Calculated properties

| crystal | symmetry | system | functional | remark | result | experiment |
|---|---|---|---|---|---|---|
| L12 Pt3Hf | - | - | DFT (LDA) | without LO-TO splitting | top zone-centre optical mode 173 cm^-1 | - |
| orthorhombic FeSe2 | - | at a pressure of 4 GPa | DFT (r2SCAN) | - | calculated Eg^dir 1.373 eV | - |
| orthorhombic Zn3Be2Se4Te | Imm2, No. 44 | - | HSEsol+SOC | - | calculated band-gap energy 2.22 eV | - |
| rhombohedral ordered In0.75Al0.25P0.75Sb0.25 | R3m, No. 160 | [0001], [11-20] shear strain component = +2.25% | hybrid DFT (HSE06) | - | calculated Eg^dir 0.159 eV | - |
| tetragonal ordered AlAs0.25Sb0.75 | P-4m2, No. 115 | +2% strain along the [100] axis, no transverse cell relaxation | DFT (r2SCAN) | - | mean nearest-neighbour (NN) spacing 2.620 Å; shortest Sb–neighbor distance in the first coordination shell 2.664 Å; longest Sb–neighbour distance in the first coordination sphere 2.683 Å | - |
| monoclinic TiNa2RbCsTe4 | P2, No. 3 | - | DFT-PBEsol | - | E_f -0.88 eV/atom | - |
| epsilon-InSe | P-6m2, No. 187 | (0001) plane strained biaxially by +2.4% | r²SCAN+D3(BJ) | without LO-TO splitting | top zone-centre optical mode 220 cm^-1 | unstrained InSe (P-6m2): highest zone-centre phonon 226 cm⁻¹ (Raman scattering) |
| monoclinic AuLaS2 | C2/m, No. 12 | - | r²SCAN+D4 | doubtful | mh* (harmonic average over directions) 1.035 m_0 | - |
| Mg2AgGaTe4 | I-42m | +4.5% uniaxial strain along [001] | DFT-PBEsol | - | elastic strain energy 5.278 meV atom⁻¹; uniaxial stress (tension positive) 1.271 GPa | - |
| VNi2Si2 | I4/mmm | - | PET-OMat-S (machine-learned potential) | without LO-TO splitting | top zone-centre optical mode 576 cm^-1 | - |
| Ti2Se3 | R-3c | +1% biaxial strain in the (0001) plane | DFT (r2SCAN) | - | lattice parameter a 6.459 Å; c lattice constant 17.42 Å; ρ_calc 5.264 g/cm3; mean nearest-neighbour (NN) spacing 2.552 Å; shortest Ti–neighbor distance in the first coordination shell 2.552 Å; longest Ti–neighbour distance in the first coordination sphere 2.777 Å | - |
| hexagonal BaLiSb | P-6m2, No. 187 | - | PET-MAD-S 1.6 (machine-learned potential) | doubtful | mean κ_lat (T = 300 K) 4.248 W/(m K); basal-plane (⊥ c) lattice thermal conductivity at T = 300 K 4.421 W/(m K); lattice thermal conductivity parallel to c (300 K) 3.900 W/(m K); isotropic average of the lattice thermal conductivity tensor at 300 K in the absence of isotopic disorder 4.317 W/(m K) | - |
| rhombohedral MoS2 | - | at a pressure of 2 GPa | r²SCAN+D3(BJ) | without LO-TO splitting | top zone-centre optical mode 475 cm^-1 | MoS2 (P63/mmc) at ambient pressure: highest zone-centre phonon 470 cm⁻¹ (300 K, infrared reflectivity) |
| rhombohedral CuPdBaSi | R3m, No. 160 | - | MS-B86bl | - | DOS near EF (about ±0.2 eV) 0.404 states/eV per atom; average vF 6.394 10⁵ m/s | - |
| tetragonal GaInCuNaTe4 | I-4, No. 82 | - | HISS+SOC | - | volume 32.0 A^3/atom | - |
| trigonal ordered Sc0.5In0.5N | P3m1, No. 156 | at a pressure of 8 GPa | hybrid DFT (HSE06) | - | calculated Eg^dir 2.678 eV | - |
| Cs2Ag2TiS4 | C222 | - | DFT (r2SCAN) | - | average high-frequency dielectric constant 4.511; directionally averaged long-wavelength refractive index 2.124 | - |
| LiYTe2 | P-3m1 | - | MACE-MPA-0 (machine-learned potential) | - | softest optical mode frequency at q = 0 (negative if unstable) 84.87 cm^-1 | - |
| Ta2N | P63/mmc | - | DFT (LDA) | - | E_f -0.95 eV/atom | Ta2N (hexagonal): formation enthalpy -64.7 kcal/mol (298 K) |
| SnO2 | Pnma | - | SevenNet-l3i5 (machine-learned potential) | - | volume 12.2 A^3/atom | SnO2 (P42/mnm): volume 11.97 Å³/atom (diffraction) |
| rhombohedral SbLaO3 | R3m, No. 160 | - | PBEsol+SOC | - | mh* (harmonic average over directions) 1.333 m_0 | - |
| tetragonal Al4CuNi5 | P4/mmm, No. 123 | - | DFT (LDA) | - | calculated band-gap energy 0.00 eV | - |
| monoclinic PtCoSe4 | P2/m, No. 10 | - | SG4 | - | calculated band-gap energy 0.00 eV | - |
| rhombohedral ScInO3 | R3c, No. 161 | - | SOGGA | - | effective mass of electrons 0.38 m_0 | - |
| trigonal ordered Mg0.25Hg0.25Zn0.5Te | P3m1, No. 156 | (0001) plane strained biaxially by -3% | PBE0 | - | volume 30.4 A^3/atom | - |
| trigonal CaSr2O3 | P-3m1, No. 164 | - | DFT (r2SCAN) | - | softest optical mode frequency at q = 0 (negative if unstable) 101.0 cm^-1; mean κ_lat (T = 300 K) 8.157 W/(m K); basal-plane (⊥ c) lattice thermal conductivity at T = 300 K 8.269 W/(m K); lattice thermal conductivity parallel to c (300 K) 7.932 W/(m K); isotropic average of the lattice thermal conductivity tensor at 300 K in the absence of isotopic disorder 8.190 W/(m K) | - |
| orthorhombic ordered Mg0.75Zn0.25O | Cmmm, No. 65 | (001) plane strained biaxially by +1% | DFT-PBEsol | - | calculated band-gap energy 3.19 eV | - |
| NiAs-type VP | - | NiAs-type before relaxation | DFT (r2SCAN) | - | DOS near EF (about ±0.2 eV) 0.620 states/eV per atom; intraband plasma energy for polarisation parallel to the basal plane 2.981 eV; direction-averaged resistivity scaling figure of merit (ρ0λ) 14.59 10⁻¹⁶ Ω m²; basal-plane resistivity scaling figure of merit (ρ0λ) 16.17 10⁻¹⁶ Ω m²; out-of-plane (c-axis) ρλ product 12.21 10⁻¹⁶ Ω m² | - |
| tetragonal Pb2AcAgSe4 | I4/mmm, No. 139 | cell parameters taken from NaAcPb2Se4 | DFT (r2SCAN) | without LO-TO splitting | top zone-centre optical mode 153 cm^-1 | - |
| cubic CdAu2Ce | Fm-3m, No. 225 | - | DFT (LDA) | - | magnetic moment per atom 0.00 μB/atom | - |
| cubic Zn5Y | F-43m, No. 216 | - | optPBE-vdW | - | volume 18.0 A^3/atom | Zn5Y (P6/mmm): volume 17.00 Å³/atom (diffraction) |
| orthorhombic Pt4VMnTi2 | Cmmm, No. 65 | - | hybrid DFT (HSE06) | - | volume 15.0 A^3/atom | - |